## Zn2InAl3O8 [Cm], -1.5% biaxial strain in the (100) plane
PBE+D3(BJ) results
theoretical lowest direct bandgap: 2.136 eV

## h-BN [No. 194], at a pressure of 3 GPa
PBE0 results
theoretical lowest direct bandgap: 5.246 eV
measured: BN (hexagonal (layered), P63/mmc): smallest direct gap = 6.42 eV (film, 300 K, photocurrent excitation spectroscopy)

## trigonal Rb₂SnF₆ [No. 147], shear strain of +1.8% between the [0001] and [11̄00] directions
HSE06@PBE results
theoretical lowest direct bandgap: 7.492 eV

## rhombohedral LuAl₃O₆ [No. 146]
HSE06@PBE results
theoretical lowest direct bandgap: 6.739 eV

## tetragonal Pb₂HfO₄ [No. 139], at a pressure of 4 GPa
HSE06@PBE results
theoretical lowest direct bandgap: 2.805 eV

## β-PtO2 [Pnnm], +2.4% biaxial strain in the (001) plane
HSE06@PBE results
theoretical lowest direct bandgap: 1.736 eV

## trigonal Cd₂ZnS₂Se [No. 156]
GW (G₀W₀@PBE) results
theoretical lowest direct bandgap: 1.259 eV

## AlSb [F-43m], +1.5% uniaxial strain along [001]
GW (G₀W₀@PBE) results
theoretical lowest direct bandgap: 2.255 eV
measured: unstrained AlSb (zincblende, F-43m): smallest direct gap = 2.2 eV (300 K)

## KCa4AsO3 [P-6m2], -3% biaxial strain in the (10-10) plane, other dimensions held
GGA-PBE results
theoretical lowest direct bandgap: 1.684 eV

## tetragonal RbNaPb₂Cl₆ [No. 123], at a pressure of 1.5 GPa
PBE+D3 results
theoretical lowest direct bandgap: 2.072 eV

## trigonal CaB₂I₈ [No. 164]
HSE06@PBE results
theoretical lowest direct bandgap: 2.413 eV

## orthorhombic NaBiZr₂O₆ [No. 38]
GW (G₀W₀@PBEsol) results
theoretical lowest direct bandgap: 5.039 eV

## tetragonal SrPbTi₂O₆ [No. 123]
B3LYP results
theoretical lowest direct bandgap: 3.741 eV

## zinc-blende Si₀.₅Ge₀.₅
GFN1-xTB (tight binding) results
theoretical lowest direct bandgap: 1.858 eV

## Sb₂SSeTe, ultrathin sheet
HSE06@PBE results
theoretical lowest direct bandgap: 1.467 eV

## trigonal SrCd₂As₂ [No. 164], [11̄00] axis strained uniaxially by +3%
GGA-PBEsol results
remark: doubtful: the gap is so narrow that the bands may be crossed or inverted
theoretical lowest direct bandgap: 0.044 eV

## rhombohedral Mg₂GeSiO₆ [No. 146]
DFT-LDA results
theoretical lowest direct bandgap: 4.782 eV

## LaBiGa2O6 [P-3m1], on the lattice of LaBiAl2O6
vdW-DF2 results
theoretical lowest direct bandgap: 2.699 eV

## monoclinic ordered GaP₀.₈₇₅Sb₀.₁₂₅ [No. 8]
PBE+D3(BJ) results
theoretical lowest direct bandgap: 0.464 eV

## WMoS3Se [P3m1]
GFN1-xTB (tight binding) results
remark: doubtful: it relaxed to a cell whose proportions differ from the given one's by over 8%
theoretical lowest direct bandgap: 0.800 eV

## monoclinic ZrGeSi₂O₈ [No. 5]
HSE06@PBE results
theoretical lowest direct bandgap: 6.544 eV

## rhombohedral CaAsTe₃ [No. 148]
r²SCAN+D3(BJ)-ATM results
theoretical lowest direct bandgap: 1.104 eV

## rhombohedral AlBN₂ [No. 160], (0001)-plane biaxial strain: -1%
GW (G₀W₀@PBE) results
theoretical lowest direct bandgap: 5.474 eV

## cubic CdF₂, biaxially strained by +2% in the (111) plane, cell otherwise fixed
PBE0@PBE results
theoretical lowest direct bandgap: 6.175 eV
measured: unstrained CdF2 (Fm-3m): smallest direct gap = 8.4 eV